DFT results

[LDA] KYTe2 (R-3m): cell volume per atom = 32.6 Å³ per atom
[r2SCAN+rVV10] GeS2O8 (C2/m): cell volume per atom = 12.3 Å³ per atom
[r²SCAN] CdZn7S8 (P3m1): cell volume per atom = 20.3 Å³ per atom
[r²SCAN] K4Au4Se2TeS (Imm2): cell volume per atom = 30.7 Å³ per atom
[MS0] Ga4P2BiSb (P-4m2): cell volume per atom = 24.9 Å³ per atom
[MS-B86bl] V3N (P6322): cell volume per atom = 11.4 Å³ per atom
[HSE06] Mg2Cd2Se2TeS (P1): cell volume per atom = 28.2 Å³ per atom
[PBEsol] Ta3NbW2 (P4/mmm): cell volume per atom = 16.9 Å³ per atom
[rVV10] ClF3 (Cmc21): cell volume per atom = 14.7 Å³ per atom [experiment: ClF3 (P21/c): volume = 16.09 Å³/atom (diffraction)]
[r2SCAN+SOC] Ba3PtO4 (I4/mmm), +0.5% (001) biaxial strain: cell volume per atom = 18.4 Å³ per atom
[PBEsol] TaAsO (P21/c): cell volume per atom = 15.2 Å³ per atom
[r²SCAN] ScAl3B8 (P6/mmm): cell volume per atom = 8.8 Å³ per atom
[r²SCAN] YScAl2N4 (C2/m): cell volume per atom = 10.7 Å³ per atom
[optB88-vdW] BaSn2I6 (R-3m): cell volume per atom = 44.9 Å³ per atom
[r²SCAN] 4H-Ge (P63/mmc), -2.4% uniaxial strain along [11-20]: cell volume per atom = 22.4 Å³ per atom [experiment: unstrained Ge (Fd-3m): volume = 22.64 Å³/atom (298 K, diffraction)]
[r2SCAN+rVV10] VOsPt2 (P4/mmm): cell volume per atom = 14.2 Å³ per atom
[r2SCAN+rVV10] Ba2ZrTiSe6 (Fm-3m): cell volume per atom = 27.1 Å³ per atom
[LDA] SrCa3S4 (P4/mmm): cell volume per atom = 22.8 Å³ per atom
[PET-OMat-S (machine-learned potential)] V4NbC4 (I4/m): cell volume per atom = 10.5 Å³ per atom
[PBEsol] Ca5TeSe4 (Immm), at 1.5 GPa: cell volume per atom = 25.7 Å³ per atom
[LDA] Nb2RuN (P-6m2): cell volume per atom = 13.0 Å³ per atom
[r²SCAN] Si7Ge9 (P3m1): cell volume per atom = 21.5 Å³ per atom
[rVV10] SnWS4 (P2/m): cell volume per atom = 21.9 Å³ per atom
[r²SCAN] Mg2LaCuP3 (P6_3/mmc): cell volume per atom = 22.2 Å³ per atom
[SevenNet-l3i5 (machine-learned potential)] Ag3SO4F (P-43m): cell volume per atom = 14.6 Å³ per atom
[PET-OMAD-S (machine-learned potential)] Rh3Ag (Cmmm): cell volume per atom = 14.1 Å³ per atom
[PBEsol] AgZnSbO4 (I-4): cell volume per atom = 16.5 Å³ per atom
[HSE06] Cu4ZnAl (C2/m), -1.5% (100) biaxial strain: cell volume per atom = 12.5 Å³ per atom
[HSE06] Ru5Ni (P-6m2), uniaxially strained by +3.6% along [1-100]: cell volume per atom = 13.1 Å³ per atom
[SevenNet-l3i5 (machine-learned potential)] ZnInAlSeTe3 (P1): cell volume per atom = 31.8 Å³ per atom
[PBEsol] PbSnSSe (R3m), +0.8% (0001) biaxial strain: cell volume per atom = 26.2 Å³ per atom
[OFR2] CaRhAl5 (P4/mmm): cell volume per atom = 17.9 Å³ per atom